First-principles data

crystal  symmetry  system  functional  remark  result  experiment
K2Cu7ZnS6  Cmm2  -  r2SCAN meta-GGA  -  crystal density 4.61 g cm⁻³; ΔE vs. competing phases 46 meV/atom; cohesive energy per atom 3.57 eV/atom; N(E_F) 0.33 per eV per atom  -
SrW6O12  R-3  -  r2SCAN meta-GGA  -  formation energy -2.22 eV/atom  -
Ag3Pb2Ge3P6  I-43m  (110)-oriented surface  r2SCAN meta-GGA  may be polar  γ_surf 0.77 J/m²  -
Cs3K(SO4)Te  P2_1/m  -  HSE06 hybrid DFT  -  formation energy -1.69 eV/atom  -
YZrNi2  Amm2  -  GGA-PBEsol  -  atomic volume 17.6 Å³ per atom  -
BaAgCuSiSe4  I-4  (101)-oriented surface  r2SCAN meta-GGA  perhaps lowered by a distortion  γ_surf 0.42 J/m²  -
tetragonal NbO(PO4)  -  -  r2SCAN+rVV10  -  atomic volume 11.8 Å³ per atom  volume 11.97 Å³/atom (diffraction)
KNbSe2  P21/m  -  r2SCAN+rVV10  -  calculated band-gap energy 0.00 eV  -
CaMo2S3  P-1  -  r2SCAN meta-GGA  -  atomic volume 21.1 Å³ per atom  -
Na2CdOsN4  I-42m  -  HSE06 hybrid DFT  -  calculated direct band gap 2.21 eV  -
ordered NiCuGa0.25Al1.75  P4/mmm  -  r2SCAN meta-GGA  -  incompressibility 153 GPa  -
ThNH  Pnma  -  r2SCAN meta-GGA  -  formation energy -1.39 eV/atom  -
CsLiO  Cmce  -  G0W0 from r2SCAN  -  calculated E_g^G₀W₀ 4.45 eV  -
Nd2CuInS5  Pnma  -  r2SCAN meta-GGA  -  crystal density 5.53 g cm⁻³; ΔE vs. competing phases -9 meV/atom  -
ScTi2GeN2  R-3m  -  r2SCAN meta-GGA  -  magnetic moment 0.00 μB/atom  -
Fe6GeSb3  Cmcm  -  r2SCAN meta-GGA  with most of the surface rearranged  elongation of the crystal's equilibrium form 1; flatness of the equilibrium crystal shape 1.15; fractional area of the dominant set of symmetry-equivalent faces on the Wulff polyhedron 24 %; area-weighted mean surface energy from the Wulff construction 0.82 J/m²; E_form (5 nm NP) 0.233 eV/atom; ECS sphericity 0.95  -
Li3In17N18  Cm  interstitial Cu  r2SCAN meta-GGA  -  partial atomic volume of a single added Cu atom 15.5 Å3; M_tot(host cell + one Cu atom) − M_tot(host cell) 0.00 μ_B  -
LiHg2InS4  I-4  (103) surface  r2SCAN meta-GGA  -  γ_surf 0.43 J/m²  -
AcNi2As2  Pnma  (201)-oriented surface, no spin  GGA-PBEsol  -  γ_surf 1.12 J/m²  -
La5Ni3Ga2Si3BrF  R3m  -  a learned potential, on slabs that it relaxed and DFT didn't  -  mean surface energy γ of the equilibrium morphology (slabs relaxed by ML force field, not by DFT) 0.69 J/m²; area fraction of the dominant facet family in the Wulff shape (MLIP-relaxed slabs, no DFT relaxation) 63 %; flatness of the equilibrium crystal shape from slabs relaxed with a machine-learning potential rather than DFT 3.33; Wulff shape elongation (MLIP-relaxed slabs, no DFT relaxation) 1; sphericity of the equilibrium crystal shape from slabs relaxed with a machine-learning potential rather than DFT 0.72  -
GdBi8Ge7SbTe19  Cm  -  r2SCAN+rVV10  -  G 20 GPa; Young's modulus 49 GPa  -
CuF3  R-3c  -  HSE06 hybrid DFT  -  calculated direct band gap 3.83 eV  -
Mg2V2O7  P-3  (0001)-oriented surface  band alignment in G0W0 (on r2SCAN's bands)  a learned potential puts a cut that couldn't be used 0.22 J/m² lower  G0W0 ionization potential 10.53 eV; electron affinity χ at the G_0W_0 level 6.71 eV  -
ScZr2V3N3  Pmm2  -  r2SCAN meta-GGA  -  magnetic moment 0.01 μB/atom  -
GaSi6P  R3m  -  HSE06 hybrid DFT  -  calculated band-gap energy 0.56 eV  -
ZnAlAsTe  Pmn2_1  (110)-oriented surface  r2SCAN meta-GGA  -  γ_surf 0.46 J/m²  -
LiCa3NiO6  R-3c  -  r2SCAN meta-GGA  the magnetic order is undecided  maximum on-site magnetic moment 0.15 μ_B; saturation magnetisation μ_0M_s 0.10 T; unsigned degree of spin polarisation at E_F 100 %; energy gain of the FM state over the most stable alternative spin configuration 1 meV per magnetic atom  -
Dy2Ru2O7  Fd-3m  -  r2SCAN meta-GGA  4f moments left out; the magnetic order is undecided  magnetic moment 0.00 μB/atom  -
Sr5Pt4Sb4Cl2  R-3m  -  r2SCAN+rVV10  -  atomic volume 27.1 Å³ per atom  -
Y2GeO5  C2/c  -  HSE06 hybrid DFT  -  magnetic moment 0.00 μB/atom  -
CsCl-type LiPd  -  compare: elements  GGA-PBEsol  -  GGA-PBEsol bandgap E_g 0.00 eV  -
GdCuHg30Se8S24  Cm  -  r2SCAN+rVV10  -  atomic volume 26.3 Å³ per atom  -